First-principles data

Sc6Cu5Ge (space group Immm, No. 71)
functional: DFT (r2SCAN)
λ_dip (reflectance): 470 nm
R at the reflectance dip: 35 %

RuTeSe (space group Fdd2, No. 43)
functional: hybrid DFT (HSE06)
calculated minimum direct band gap: 1.16 eV
calculated E_g (with SOC): 0.96 eV
calculated minimum direct band gap with spin-orbit coupling: 1.09 eV

CsKMoSe4 (space group P21/m, No. 11)
functional: r2SCAN+rVV10
Bader partial charge averaged over Cs sites: 0.81 e
Bader partial charge averaged over K sites: 0.83 e
Bader partial charge averaged over Mo sites: 1.31 e
Bader partial charge averaged over Se sites: -0.74 e

MgGa2Se4 (space group I-42m, No. 121)
functional: hybrid DFT (HSE06)
calculated E_g: 2.21 eV
lab value: MgGa2Se4 (defect chalcopyrite-like, tetragonal, I-4): band gap 2.96 eV (powder, 300 K, UV-Vis-NIR diffuse reflectance)